{"compound": "AlSI", "space_group": "C2/m", "method": "r²SCAN+D3(BJ)", "mass per unit volume [g/cm³]": 3.443, "average nearest-neighbor distance ⟨dNN⟩ [angstrom]": 2.361, "cell length a [angstrom]": 14.44, "unit cell dimension b [angstrom]": 3.810, "unit-cell edge length c [angstrom]": 6.903, "β (conventional cell) [°]": 109.2}
{"compound": "Fe4Ir", "space_group": "I4/m", "system": "+3% uniaxial strain along [110]", "method": "DFT-HSE06", "V/N [A^3/atom]": 13.1}
{"compound": "Li2AuHf", "space_group": "F-43m", "method": "DFT-r2SCAN", "remark": "without LO-TO splitting", "maximum zone-center phonon frequency (no LO-TO splitting) [1/cm]": 398}
{"compound": "In5N2PAs2", "space_group": "R3m", "method": "PET-OMAD-S (machine-learned potential)", "V/N [A^3/atom]": 22.1}
{"compound": "InSr3O", "space_group": "Pm-3m", "system": "(001) biaxial strain, ε = -2%", "method": "SevenNet-l3i5 (machine-learned potential)", "V/N [A^3/atom]": 28.2}
{"compound": "Mn4HgS2Te3", "space_group": "R3m", "method": "MACE-MPA-0 (machine-learned potential)", "remark": "not the ground state", "elastic stiffness constant C44 [GPa]": 12.62, "Poisson's ratio (Hill)": 0.319, "vL (polycrystal) [km s⁻¹]": 3.407, "polycrystalline shear wave velocity [km s⁻¹]": 1.757, "Debye temperature from elastic constants [K]": 189.7}
{"compound": "CaBa2SbBr2Cl", "space_group": "P4/mmm", "method": "DFT-HSE06", "bulk modulus B [GPa]": 26}
{"compound": "RhY", "space_group": "P6_3/mmc", "method": "DFT-HSE06", "V/N [A^3/atom]": 21.9, "observed": "RhY (Pm-3m): volume = 19.77 Å³/atom (diffraction)"}
{"compound": "GaLi2BO4", "space_group": "I-4", "method": "SCAN+rVV10", "remark": "doubtful", "orientationally averaged effective hole mass (harmonic average) [m₀]": 2.500}
{"compound": "Na2KAs", "space_group": "Fm-3m", "method": "HSE12", "calculated minimum direct band gap [eV]": 1.494, "orientationally averaged effective hole mass (harmonic average) [m₀]": 0.307, "shear modulus (VRH average) [GPa]": 15.30, "Young's modulus E in the Hill approximation [GPa]": 37.52, "elastic stiffness constant C11 [GPa]": 39.70, "elastic stiffness constant C12 [GPa]": 14.45}
{"compound": "PbZnSr2S4", "space_group": "P2/m", "method": "DFT-PBEsol", "softest optical mode frequency at q = 0 (negative if unstable) [1/cm]": -98.40, "relative permittivity εr (electronic contribution, averaged over directions)": 7.288, "direction-averaged n(0)": 2.700}
{"compound": "SrGa2SiN4", "space_group": "I-42m", "method": "TASK", "calculated minimum direct band gap [eV]": 2.495}
{"compound": "Na3LuBrCl5", "space_group": "P1", "method": "HISS", "polycrystalline shear wave velocity [km s⁻¹]": 1.812, "Debye temperature from elastic constants [K]": 200.6}
{"compound": "Al3InSc2N6", "space_group": "P-3m1", "method": "GAM", "remark": "without LO-TO splitting", "maximum zone-center phonon frequency (no LO-TO splitting) [1/cm]": 688}
{"compound": "InBaGeH", "space_group": "P3m1", "method": "DFT-PBEsol", "elastic stiffness constant C13 [GPa]": 22.76, "elastic stiffness constant C33 [GPa]": 49.49, "elastic stiffness constant C44 [GPa]": 36.53, "Poisson's ratio (Hill)": 0.198, "vL (polycrystal) [km s⁻¹]": 3.831, "polycrystalline shear wave velocity [km s⁻¹]": 2.352}
{"compound": "ZnCd2MgO4", "space_group": "R3m", "system": "+3.6% shear deformation between [0001] and [11-20]", "method": "DFT-PBEsol", "softest optical mode frequency at q = 0 (negative if unstable) [1/cm]": 26.86}
{"compound": "TiAu2", "space_group": "I4/mmm", "system": "-1.2% biaxial strain in the (100) plane", "method": "AM05", "N(E) within ~0.2 eV of EF [states/eV per atom]": 0.700, "⟨vF⟩ [10⁵ m/s]": 1.776, "spin polarization P close to the Fermi level [%]": 16.46, "highest spin moment of any atom [Bohr magnetons]": 0.169}
{"compound": "Au2MgGeS4", "space_group": "I-4", "method": "DFT-PBEsol", "E_f [eV per atom]": -0.41}
{"compound": "Cu2CaSiS4", "space_group": "I-42m", "method": "PET-MAD-S 1.6 (machine-learned potential)", "remark": "without LO-TO splitting", "maximum zone-center phonon frequency (no LO-TO splitting) [1/cm]": 504}
{"compound": "Zn2AgBO4", "space_group": "I-42m", "method": "WC", "remark": "without LO-TO splitting", "maximum zone-center phonon frequency (no LO-TO splitting) [1/cm]": 887}
{"compound": "alpha-FeBiO3", "system": "-0.5% uniaxial deformation along [0001]", "method": "DFT-PBEsol", "V/N [A^3/atom]": 12.1, "observed": "unstrained FeBiO3 (R3c): volume = 12.40 Å³/atom (10 K, diffraction)"}
{"compound": "Al3GaN3P", "space_group": "Cm", "system": "(010) biaxial strain, ε = -3%", "method": "DFT-PBEsol", "V/N [A^3/atom]": 12.4}
{"compound": "NaPVO4", "space_group": "I-4", "system": "on the lattice of NaBVO4", "method": "MACE-MPA-0 (machine-learned potential)", "softest optical mode frequency at q = 0 (negative if unstable) [1/cm]": -85.13}
{"compound": "Rb3AsSe4", "space_group": "I-43m", "method": "PET-OMAD-S (machine-learned potential)", "softest optical mode frequency at q = 0 (negative if unstable) [1/cm]": 40.10}
{"compound": "Pt2Mo5W", "space_group": "P-4m2", "method": "PET-OMat-S (machine-learned potential)", "V/N [A^3/atom]": 15.7}
{"compound": "Lu4SnN2S", "space_group": "P-6m2", "method": "r²SCAN+SOC", "V/N [A^3/atom]": 17.6}
{"compound": "SnRu3Sc2", "space_group": "Cmmm", "method": "HSE12s", "calculated band-gap energy [eV]": 0.00}
{"compound": "Os2SrO6", "space_group": "P-31m", "method": "SevenNet-l3i5 (machine-learned potential)", "remark": "without LO-TO splitting", "maximum zone-center phonon frequency (no LO-TO splitting) [1/cm]": 630}
{"compound": "VInSbF6", "space_group": "P3", "method": "DFT (LDA)", "conduction-band effective mass [m₀]": 0.90}
{"compound": "PdPtMg2", "space_group": "P4/mmm", "method": "HSEsol", "N(E) within ~0.2 eV of EF [states/eV per atom]": 0.178, "⟨vF⟩ [10⁵ m/s]": 13.34}
{"compound": "ceria (CeO2)", "system": "+0.75% uniaxial deformation along [001]", "method": "DFT-r2SCAN", "softest optical mode frequency at q = 0 (negative if unstable) [1/cm]": 267.2, "orientation-averaged phonon thermal conductivity at 300 K [W m-1 K-1]": 13.68, "phonon thermal conductivity perpendicular to the c-axis at 300 K [W m-1 K-1]": 13.65, "κL along the c axis at 300 K [W m-1 K-1]": 13.74, "average κL at 300 K (isotopically pure) [W m-1 K-1]": 13.70, "observed": "unstrained CeO2 (Fm-3m): thermal conductivity = 12.1 W/(m K) (ceramic, 99+% pure, density 7.0 g/cm3), thermal conductivity = 12.1 W/(m K) (typical insulator ceramic), thermal conductivity = 11.5 W/(m K) (ceramic, 310.9 K, bulk density 6.20 g/cm3)"}
{"compound": "In4HgAs4Se", "space_group": "R3m", "method": "DFT-PBEsol", "bulk modulus B [GPa]": 54}